Within r2SCAN meta-GGA, CuNi₄As₂ (Pnnm) (no spin) is found to have an average volume per atom of 12.7 Å³ per atom.

ScBiO₂Cl₂ (P4mm) was studied in r2SCAN+rVV10, where its average volume per atom equals 17.2 Å³ per atom.

Within r2SCAN meta-GGA, TlSrFe4O7 (R3m) is found to have a calculated direct band gap of 0.91 eV.

HgPb₂O₂Cl₂ (C2/m) was studied in HSE06 hybrid DFT, where its calculated direct band gap equals 3.75 eV, its volumetric mass density equals 7.41 g cm⁻³ and its decomposition energy ΔE_d (compound minus competing phases) equals -40 meV per atom.

FeYBaO₄ (Pnma) was studied in r2SCAN+U, where its average volume per atom equals 13.8 Å³ per atom. When it is measured, the volume is 13.70 Å³/atom (295 K, diffraction).

AlGaCu₂S₄ (I-4) was studied in HSE06 hybrid DFT, where its B (HSE06) equals 80 GPa, its modulus of rigidity from HSE06 equals 37 GPa and its Young's modulus E from the HSE06 hybrid functional equals 96 GPa.

Within r2SCAN meta-GGA, RaAs₂O₆ (Fd-3m) is found to have an E_f of -1.82 eV atom⁻¹.

MgLi₂Ge (R-3m) was studied in r2SCAN meta-GGA, where its calculated band gap equals 0.00 eV.